Computed values

CdI2-type vanadous chloride | SCAN | calculated electronic band gap 2.82 eV
orthorhombic YbFO | r2SCAN+rVV10 | unit cell dimension a 5.552 Å | cell parameter along the b axis 7.506 Å | c 5.202 Å; vs experimental value: a = 5.557, b = 7.57, c = 5.233 Å (diffraction, on the paper's own axes)
YCu2 in Imma | r2SCAN+D3 | unit cell dimension a 4.242 Å | cell parameter along the b axis 6.776 Å | c 7.198 Å; vs experimental value: a = 4.308, b = 6.891, c = 7.303 Å (diffraction, on the paper's own axes)
Ba2 O7 Si2 Zn1 in C2/c | PBE0 | ΔH<sub>f</sub> -2.88 eV atom⁻¹
aluminium arsenide, on the r2SCAN structure | DD-RSH-CAM with spin-orbit coupling | calculated minimum direct energy gap 3.01 eV; vs experimental value: smallest direct gap 3.0 eV (300 K)
Ba2V2Te2O11 in P21/m | LAK | atomic volume 16.7 A^3/atom; vs experimental value: volume 16.18 Å³/atom (293 K, diffraction)
NbSbO4 in Pna21 | HSE06 | unit cell dimension a 5.577 Å | cell parameter along the b axis 4.976 Å | c 11.871 Å; vs experimental value: a = 5.557, b = 4.932, c = 11.795 Å (diffraction, on the paper's own axes)
cobaltosic oxide in Fd-3m | r2SCAN+U | atomic volume 9.4 A^3/atom; vs experimental value: volume 9.43 Å³/atom (301 K, diffraction)
layered perovskite SRO214 in I4/mmm | r2SCAN | unit cell dimension a 3.890 Å | c 12.691 Å; vs experimental value: a = 3.871, c = 12.702 Å (K2NiF4 type)
hcp Co in P63/mmc | vdW-DF2 | magnetization M 1.61 μB/atom; vs experimental value: saturation moment per atom 1.72 μB (single crystal, Magnetization curves down to 2.4 K)
TlCl in Pm-3m | PBEsol | TO(Γ) frequency 50.2 cm⁻¹; vs experimental value: zone-centre TO phonon 63.7 cm⁻¹ (CsCl type)
orthorhombic neodymium gallium oxide | RPBE | ΔH<sub>f</sub> -2.42 eV atom⁻¹
Co3 V1 in P6<sub>3</sub>/mmc | r2SCAN+D4 | unit cell dimension a 4.964 Å | c 12.104 Å; vs experimental value: a = 5.032, c = 12.27 Å (diffraction)
normal spinel magnesium aluminium oxide | revTPSS | polycrystalline shear modulus G 98.6 GPa | isotropic Young's modulus 252 GPa | ν (polycrystalline) 0.279 | elastic constant C<sub>11</sub> 265 GPa | elastic constant C<sub>12</sub> 152 GPa | elastic constant C<sub>13</sub> 152 GPa; vs experimental value: shear modulus 108.2 GPa (300 K, isotropic average from single-crystal moduli), Young's modulus 260 GPa (spinel, 298 K), Poisson's ratio 0.26 (spinel, polycrystal, 293 K), C11 292.2 GPa (spinel, single crystal, 300 K), C12 155 GPa (single crystal)
cobalt diphosphide in P2<sub>1</sub>/c | PBE+D3 | atomic volume 12.7 A^3/atom
Ba1 Ga2 Ge2 O8 in P2<sub>1</sub>/c | BLYP | ε<sub>s</sub> 8.1; vs experimental value: static permittivity 7 (P21/a, ceramic, at ~13 GHz, 98% dense)
filled skutterudite CaFe<sub>4</sub>Sb<sub>12</sub> | PBE+U (remark: in its own antiferromagnetic order) | magnetization M 0.00 μB/atom
GdPt2 in Fd-3m | BEEF-vdW | ΔH<sub>f</sub> -1.07 eV atom⁻¹; vs experimental value: formation enthalpy -1.036 eV/atom (powder, direct synthesis calorimetry)
Nb2 O15 Pb2 Se4 in C2/c, on the r2SCAN structure | mTASK | calculated electronic band gap 3.66 eV; vs experimental value: Nb2 O15 Pb2 Se4 (monoclinic): band gap 3.15 eV
Ag1 I2 O8 V1 in Pccn | B3LYP (remark: it relaxed far from the starting structure) | calculated electronic band gap 3.34 eV
orthorhombic lanthanum iron oxide in Pnma | vdW-DF3-opt2 | unit cell dimension a 5.417 Å | cell parameter along the b axis 7.676 Å | c 5.467 Å; vs experimental value: a = 5.565, b = 7.853, c = 5.555 Å (275 K, diffraction, on the paper's own axes)
perovskite RbMnF3 in Pm-3m | HSE06 | calculated minimum direct energy gap 5.57 eV
CoCO3 in R-3c | PBE+U | calculated electronic band gap 2.81 eV
YAB (yttrium aluminium borate) in R32 | revPBE+D3 | unit cell dimension a 9.335 Å | c 7.240 Å; vs experimental value: a = 9.295, c = 7.243 Å (diffraction)